| Formula | Symmetry | System | Theory | Remark | Result | observed |
|---|---|---|---|---|---|---|
| Cs1 O12 Os4 Rb1 | I-4m2, no. 119 | - | DFT-PBEsol | - | atomic volume 14.4 Å³/atom | - |
| LiBiPb2O6 | R3 | -0.5% biaxial strain in the (0001) plane | DFT-PBEsol | - | strain perpendicular to the (0001) plane 0.438 % | - |
| CuAu-type NiPt | - | - | CHGNet 0.3.0 (machine-learned potential) | - | atomic volume 13.3 Å³/atom | - |
| Ge1 Sn1 | Imm2, no. 44 | - | DFT-PBEsol | - | atomic volume 28.6 Å³/atom | - |
| Al3 Ru2 Ti1 | Pmmm, no. 47 | constrained to the Ru2CoAl3 lattice | rev-vdW-DF2 | - | DOS within ~0.4 eV of E_F 0.598 states/eV per atom | - |
| Au1 Co1 Zn2 | P4/mmm, no. 123 | - | DFT-PBE | - | magnetic moment per atom 0.05 μB per atom | - |
| fluorite TiO2 | Fm-3m, no. 225 | - | LAK | - | orientationally averaged effective hole mass (harmonic average) 0.582 m_e | TiO2 (anatase, I41/amd): hole mass = 0.8 m_e |
| Cd1 Mg1 Se2 | R3m, no. 160 | P = 4.5 GPa | DFT-PBEsol | - | a-axis length 4.155 Å; unit-cell parameter c 20.18 Å; D_calc 4.864 g cm⁻³; average nearest-neighbor distance 2.521 Å; average distance from the Cd site to its 4 nearest neighbors 2.568 Å | - |
| Ge1 Ta1 | P63/mmc, no. 194 | - | revTPSS | - | calculated band gap 0.00 eV | - |
| O2 Si1 | C2/c, no. 15 | - | PBE+D3(BJ) | doubtful | orientationally averaged effective hole mass (harmonic average) 2.580 m_e | - |
| B3 ZnO | - | (111) in-plane biaxial strain of -1.5% | hybrid DFT (HSE06) | - | calculated smallest valence-to-conduction band gap at the same k-point 2.239 eV | unstrained ZnO (zinc blende, F-43m): band gap = 3.27 eV |
| VReS4 | - | sheet | hybrid DFT (HSE06) | - | valence band maximum below the vacuum level 6.08 eV | - |
| SnSb2O6 | R3 | - | PBE+D3(BJ) | without LO-TO splitting | highest Γ-point phonon frequency 682 cm-1 | - |
| Cd5 O6 Zn1 | P-3m1, no. 164 | (0001) in-plane biaxial strain of +1.5% | DFT-PBEsol | - | calculated band gap 0.00 eV | Cd5 O6 Zn1 (alloy, Fm-3m): band gap = 1.09 eV (film, ARPES) |
| I1 Lu1 P1 Rb1 | R3m, no. 160 | P = 4 GPa | SevenNet-0 (machine-learned potential) | - | atomic volume 29.6 Å³/atom | - |
| As1 Bi1 F2 N2 | C2/c, no. 15 | under +3% shear between [001] and [010] | PET-MAD-S 1.6+D3(BJ) (machine-learned potential) | - | ΔE vs. the undeformed cell 0.742 meV atom⁻¹; tangential stress 0.476 GPa | - |
| Ge1 Hf1 N8 Si4 | Pm, no. 6 | - | DFT (r2SCAN) | - | heat of formation -1.07 eV atom⁻¹ | - |
| Ge1 Si2 Sn1 | P-4m2, no. 115 | - | DFT (LDA) | without LO-TO splitting | highest Γ-point phonon frequency 377 cm-1 | - |
| Sc2PtPd | Fm-3m | - | DFT-PBE | - | lowest zone-center optical phonon frequency (negative if imaginary) 65.83 cm-1 | - |
| Hg3 In2 Pt3 | Pm, no. 6 | - | PET-OMat-S (machine-learned potential) | - | heat of formation -0.11 eV atom⁻¹ | - |
| Al1 As4 Ga4 P1 | Cm, no. 8 | - | rSCAN | - | CBM effective mass 0.07 m_e | - |
| La2 O3 | P6/mmm, no. 191 | - | DFT-PBE | - | calculated band gap 1.57 eV | La2 O3 (P-3m1): band gap = 5.4 eV |
| MgAl2NbO6 | R32 | - | DFT (LDA) | - | atomic volume 9.1 Å³/atom | - |
| B1 Co1 Fe1 Pd1 | I-4, no. 82 | - | DFT-PBE | - | magnetic moment per atom 0.88 μB per atom | - |
| Al1 Ba2 Nb1 O6 | Fm-3m, no. 225 | - | PBE+D3(BJ) | doubtful | orientationally averaged effective hole mass (harmonic average) 1.214 m_e | - |
| zinc-blende ZnSe | F-43m | -3% biaxial strain in the (001) plane | DFT-PBE | - | D_calc 5.221 g cm⁻³; average nearest-neighbor distance 2.464 Å; shortest bond length from Se to its first coordination sphere 2.464 Å; longest center-to-vertex distance in the Se coordination polyhedron 2.464 Å; strain perpendicular to the (001) plane 3.381 % | unstrained ZnSe (F-43m): density = 5.265 g/cm³ (CVD) |
| full-Heusler MnCo2Ge | - | - | DFT-PBEsol | - | a-axis length 5.653 Å; D_calc 9.024 g cm⁻³; average nearest-neighbor distance 2.448 Å | a = 5.743 Å (L2_1 full Heusler) |
| Fe1 La2 O6 Sc1 | P4/mmm, no. 123 | P = 6 GPa | DFT-PBE | - | ΔV/V -3.379 % | - |
| AgCu3Ru2S6 | C2/m | - | WC | - | DOS within ~0.4 eV of E_F 0.662 states/eV per atom | - |
| Al3 As2 P1 | Imm2, no. 44 | - | PET-OMAD-S (machine-learned potential) | - | bulk modulus 72 GPa | - |
| Cr4 Mg1 O8 | F-43m, no. 216 | (001) in-plane biaxial strain of +0.5% | PET-OMat-S (machine-learned potential) | - | ΔE vs. the undeformed cell 0.221 meV atom⁻¹; average in-plane stress (tensile positive) 0.633 GPa | - |
| Fe1 O3 Ru1 | R3m, no. 160 | - | SevenNet-0 (machine-learned potential) | - | atomic volume 12.7 Å³/atom | - |